{"formula": "GaB3N2As2", "sg": "Imm2, #44", "xc": "r2SCAN+D3(BJ)", "calculated minimum direct band gap [eV]": 1.366}
{"formula": "Rb2TiF4Cl2", "sg": "C2/m, #12", "xc": "DFT-HSE06", "calculated minimum direct band gap [eV]": 5.030, "Hill-averaged shear modulus G_H [GPa]": 7.10, "Young's modulus (Voigt–Reuss–Hill average) [GPa]": 18.38, "VRH Poisson's ratio": 0.295, "longitudinal sound velocity v_l (polycrystalline) [km s⁻¹]": 2.843, "transverse acoustic velocity v_T in polycrystalline form [km s⁻¹]": 1.533}
{"formula": "rubidium barium tantalum oxide (RbBa2TaO5)", "sg": "Immm, #71", "case": "-1.6% biaxial strain parallel to (010)", "xc": "r2SCANh", "calculated minimum direct band gap [eV]": 4.750}
{"formula": "MgZn2S2Te", "sg": "Imm2, #44", "xc": "DFT-HSE06", "calculated minimum direct band gap [eV]": 2.286}
{"formula": "silver thallium bismuth chloride (Ag2TlBiCl6)", "sg": "R3, #146", "xc": "DFT-HSE06", "calculated minimum direct band gap [eV]": 4.037}
{"formula": "double perovskite MgLa2GeO6", "case": "uniaxial strain ε = +1% along [11-20]", "xc": "HSE12+SOC", "remark": "doubtful: the cells may differ in a second way, such as a distortion that only some of them made, so their differences needn't come from the stated change", "calculated minimum direct band gap [eV]": 6.054, "E(ε) − E(0) [meV atom⁻¹]": 0.715}
{"formula": "calcium molybdenum oxide (CaMo2O4)", "sg": "I4_1/amd, #141", "case": "uniaxial strain ε = +3.6% along [100]", "xc": "DFT-HSE06", "calculated minimum direct band gap [eV]": 1.987, "highest spin magnetic moment among all atomic sites [μ_B]": 1.796, "E(ε) − E(0) [meV atom⁻¹]": 12.43, "longitudinal stress in uniaxial tension (+) or compression (−) [GPa]": 9.150}
{"formula": "LaBrClI", "sg": "Pm, #6", "case": "[100], [010] shear strain component = +2.25%", "xc": "rMGGAC", "calculated minimum direct band gap [eV]": 3.369}
{"formula": "2H-MoTe2", "sg": "P6_3/mmc, #194", "case": "-3% biaxial strain parallel to (0001)", "xc": "LDA (VWN)", "calculated minimum direct band gap [eV]": 1.097, "observed": "unstrained MoTe2 (P63/mmc): smallest direct gap 1.06 eV (spectroscopic ellipsometry)"}
{"formula": "Ga2BP3", "sg": "P3m1, #156", "case": "uniaxial strain ε = +2.4% along [0001]", "xc": "LDA (VWN)", "calculated minimum direct band gap [eV]": 0.965}
{"formula": "Mg3TaN3", "sg": "Cmcm", "xc": "DFT-HSE06", "remark": "doubtful: the gap is so narrow that the bands may be crossed or inverted", "calculated minimum direct band gap [eV]": 0.128}
{"formula": "Rb2ZnF4", "sg": "I4/mmm", "case": "on the lattice of Rb2CdF4", "xc": "DFT-HSE06", "calculated minimum direct band gap [eV]": 7.226}
{"formula": "CsMg4PAs2", "sg": "P4/mmm", "case": "at 4.5 GPa", "xc": "DFT-r2SCAN", "calculated minimum direct band gap [eV]": 1.364}
{"formula": "Ca6SSe3Te2", "sg": "C2/m, #12", "xc": "DFT-HSE06", "calculated minimum direct band gap [eV]": 2.673, "m_h* (harmonic average over directions) [m₀]": 0.402}
{"formula": "KGeO6I", "sg": "P312, #149", "xc": "DFT-HSE06", "calculated minimum direct band gap [eV]": 4.905}
{"formula": "mercury cadmium selenide (HgCdSe2)", "sg": "Cm, #8", "case": "lattice fixed to that of HgCdS2", "xc": "DFT-PBEsol", "calculated minimum direct band gap [eV]": 0.301}
{"formula": "In3BN4", "sg": "P-43m, #215", "case": "at 6 gigapascals", "xc": "DFT-HSE06", "calculated minimum direct band gap [eV]": 1.538}
{"formula": "Ag2InBS4", "sg": "I-4, #82", "xc": "mBJ", "calculated minimum direct band gap [eV]": 2.304}
{"formula": "potassium phosphide (K3P)", "sg": "P6_3/mmc, #194", "xc": "BLYP", "calculated minimum direct band gap [eV]": 0.298}
{"formula": "Cu2CdGeSSe3", "sg": "Cm, #8", "xc": "DFT-HSE06", "calculated minimum direct band gap [eV]": 1.078, "m_h* (harmonic average over directions) [m₀]": 0.293}
{"formula": "rock-salt CdSe", "xc": "HSE12", "calculated minimum direct band gap [eV]": 2.115, "observed": "CdSe (P63mc): band gap 1.75 eV (n-type)"}
{"formula": "In4Se3S", "sg": "R3m", "xc": "DD-r2SCANH", "calculated minimum direct band gap [eV]": 1.576}
{"formula": "In2PAs", "sg": "P3m1, #156", "case": "+2.4% biaxial strain parallel to (0001)", "xc": "DFT-HSE06", "calculated minimum direct band gap [eV]": 0.477}
{"formula": "YMoN3", "sg": "Ama2", "xc": "DFT-HSE06", "calculated minimum direct band gap [eV]": 2.332}